First-principles data

Formula, Space group, experiment, Method, Remark, Highest Γ-point phonon frequency [1/cm]
alpha-SrTa2O6, -, -, r²SCAN, without LO-TO splitting, 911
AgSbS3, R-3, -, r²SCAN+rVV10, without LO-TO splitting, 334
TbMnO3, Pnma, "highest zone-centre phonon = 644.4 cm⁻¹ (orthorhombic perovskite, single crystal, 300 K, far-infrared reflectivity)", r²SCAN+U, without LO-TO splitting, 624
NH4CN7, P21, -, r²SCAN+rVV10, without LO-TO splitting, 3515
RbNa2BO3, Pmmn, -, r²SCAN, without LO-TO splitting, 1251
InGeWO6, P42nm, -, r²SCAN+U, without LO-TO splitting, 833
CaV4O9, P4/n, -, r²SCAN+U, without LO-TO splitting, 1024
Ta3AsP6O24, R3, -, r²SCAN, without LO-TO splitting, 1259
LaSi3N5, P212121, -, r²SCAN, without LO-TO splitting, 1195
Sr2YFe3O8, P4/mmm, -, r²SCAN+U, without LO-TO splitting, 723
V3AsTe3, P63/m, -, r²SCAN, without LO-TO splitting, 284
ilmenite-type ZnGeO3, -, -, r²SCAN, without LO-TO splitting, 708
VMo2S4, C2/m, -, r²SCAN, has imaginary modes; without LO-TO splitting, 421
Cu(IO3)2, P21/m, -, r²SCAN+rVV10, without LO-TO splitting, 818
HgZnSe2, Pmn21, -, r²SCAN+rVV10, without LO-TO splitting, 217
Ba2Si, Pnma, -, r²SCAN, without LO-TO splitting, 215
La2YScS6, P21/c, -, r²SCAN, without LO-TO splitting, 348
In(SeO4)F, C2/m, -, r²SCAN, has imaginary modes; without LO-TO splitting, 946
NaGaO2, R-3m, -, r²SCAN, without LO-TO splitting, 580
MnSnO3, R3c, -, r²SCAN+U, without LO-TO splitting, 694
ZnInGaO4, R3m, -, r²SCAN, without LO-TO splitting, 648
Mn3TeO8, P1, -, r²SCAN+U, without LO-TO splitting, 739
CuCoPdO4, Imma, -, r²SCAN+U, without LO-TO splitting, 627
Y2AgZnAs2O2, P-4m2, -, r²SCAN, without LO-TO splitting, 514